DFT results

Compound, Symmetry, System, expt., Functional, Remark, Result
sphalerite-type cadmium(II) selenide, -, -, "CdSe (F-43m): electron mass = 0.119 m_e (film, doped, 10.5 nm, 4.2 K, cyclotron resonance)", PBE, -, electron effective mass 0.05 m_e
WTe2, -, sheet, -, HSE06, -, E_vac − E_VBM 5.01 eV
zincblende zinc(II) sulfide, -, -, -, LDA, doubtful: it includes the strain energy of another functional's geometry, relative energy vs. the P63mc polymorph -1.19 meV atom⁻¹
2H-stannic sulfide, P3̄m1, +3.6% [11̄00]/[0001] shear strain, -, PET-OMat-S+D3(BJ) (machine-learned potential), -, elastic strain energy 0.518 meV atom⁻¹; shear stress component 0.186 GPa
Sr₂ZrPbO₆, P4/mmm, -, -, LDA, -, volume 14.2 Å3/atom
R8 elemental silicon, R3̄, -, "Si (Fd-3m): shear modulus = 68.9 GPa, microindentation hardness = 1150 kgf/mm², or 11.28 GPa, longitudinal speed of sound = 9 km/s (anisotropic); Si (cubic, Fd-3m): Poisson's ratio = 0.28; Si (phase not stated): Young's modulus = 164 GPa (polycrystal, indentation modulus, as-grown fluidized-bed granules, nanoindentation)", GFN1-xTB (tight binding), -, G_Hill 41.90 GPa; modulus of elasticity (Hill average) 105.2 GPa; E − E(diamond structure) 177.5 meV atom⁻¹; Poisson's ratio (Hill) 0.256; Vickers hardness H_V from an empirical formula 6.327 GPa; aggregate compressional wave velocity V_P 7.378 km/s
SnSiO4, Pmn21, +1.5% biaxial strain in the (100) plane, -, HSE06@PBE, -, calculated min. direct gap 3.645 eV
ordered In₀.₂Ga₀.₆Al₀.₂P, R3m, -, -, PBEsol, -, volume 21.2 Å3/atom
tantalum(V) oxide, Pbam, under biaxial strain of -3% in the (001) plane, unstrained Ta2O5 (Pmmm): volume = 12.73 Å³/atom (diffraction), SevenNet-l3i5 (machine-learned potential), -, volume 17.0 Å3/atom
α-disodium disulfide, P6̄2m, under biaxial strain of +2% in the (0001) plane, -, GLLB-SC, -, directional harmonic mean hole mass ⟨1/m_h*⟩⁻¹ 1.249 m_e
CaCo10Ga3C, Fmm2, -, -, PBE, -, magnetization M 0.64 μ_B/atom
TaW₂MoS₈, Pmm2, -, -, PBE+D3(BJ), -, average DOS within approximately ±0.4 eV of the Fermi level 0.218 states/eV per atom
barium hydride chloride, P6₃/mmc, -, -, PBEsol, -, wavenumber of the lowest-lying optical phonon at the Brillouin zone centre (negative if imaginary) 69.86 cm⁻¹
ordered CrZr₀.₅Ti₀.₅N₂, Pmm2, +1.5% strain applied along the [010] axis, -, MACE-MPA-0 (machine-learned potential), -, volume 9.8 Å3/atom
LuIn2AlO6, R3, -, -, B3LYP, -, calculated min. direct gap 4.746 eV
cadmium metastannate, C2/m, -, -, PBE, -, electron effective mass 0.12 m_e
In₂NP, P3m1, -, -, LDA, -, average DOS within approximately ±0.2 eV of the Fermi level 0.131 states/eV per atom
Pb₃S₂Se, C2/m, +4.5% [001]/[010] shear strain, -, PBE, -, elastic strain energy 3.399 meV atom⁻¹; shear stress component 0.862 GPa
cubic tricobalt tetraoxide, -, -, "ordered moment = 3.26 μB (spinel, for Co, 4.2 K, Co2+ on tetrahedral A sites)", PBEsol, -, maximum local spin moment 2.277 μ_B
CuGaSi, P4/nmm, -4.5% biaxial strain in the (001) plane, -, LDA, -, volume 14.9 Å3/atom
ordered MnTe₀.₅Se₀.₅, R3̄m, -, -, PBEsol, -, magnetization M 0.00 μ_B/atom
potassium hexachlorohafnate(IV), Fm3̄m, -, -, PBE, -, volume 29.7 Å3/atom
AuAlTeSe, Pmm2, at 4 GPa, -, PBE+D3(BJ), -, cell parameter a 4.008 Å; b-axis length 4.037 Å; c-axis lattice parameter 5.373 Å; density 8.222 g/cm³; average nearest-neighbor distance 2.629 Å; min. Te–1NN distance 2.715 Å
InAlO3, P63/mmc, -1% biaxial strain in the (10-10) plane, -, PET-OMAD-S (machine-learned potential), -, wavenumber of the lowest-lying optical phonon at the Brillouin zone centre (negative if imaginary) 91.76 cm⁻¹
AuGa2, Fm-3m, -, -, LDA, -, average DOS within approximately ±0.2 eV of the Fermi level 0.302 states/eV per atom; average Fermi velocity 11.54 10⁵ m/s; G_Hill 17.07 GPa; modulus of elasticity (Hill average) 48.36 GPa; single-crystal elastic constant C11 109.8 GPa; single-crystal elastic constant C12 89.36 GPa
TiMnPb₂Si₂, C2/m, -, -, PBEsol, -, volume 19.1 Å3/atom
Sn2VSe6, -, "sheet, +3% biaxial strain in its plane", -, MACE-MPA-0 (machine-learned potential), -, elastic strain energy 13.37 meV atom⁻¹; mean in-plane 2D stress (positive = tensile) 1.596 N/m
ordered In₀.₅Ga₁.₅O₃, Cm, -1% strain applied along the [001] axis, -, PET-OMat-S (machine-learned potential), -, elastic strain energy 0.456 meV atom⁻¹; uniaxial stress σ (positive in tension) -0.940 GPa
SnGeSi2O8, C2, +1.2% biaxial strain in the (100) plane, -, MACE-MPA-0 (machine-learned potential), -, volume 17.1 Å3/atom
LiSbTe₂, Pmma, -, -, PBEsol, -, volume 27.4 Å3/atom
CGe₄Si₇, Cm, -, -, PBEsol, -, formation enthalpy 0.18 eV atom⁻¹
YSc3AlN5, R3m, -, -, r2SCAN, -, formation enthalpy -1.89 eV atom⁻¹